SrZnBi2 intermetallic in I4/mmm; r2SCAN+rVV10; bulk modulus (K): 37 GPa
cubic germanium(II) telluride; r2SCAN+rVV10; bulk modulus (K): 56 GPa; vs observed: GeTe (R3m): bulk modulus = 35 GPa (synchrotron powder XRD in a diamond anvil cell)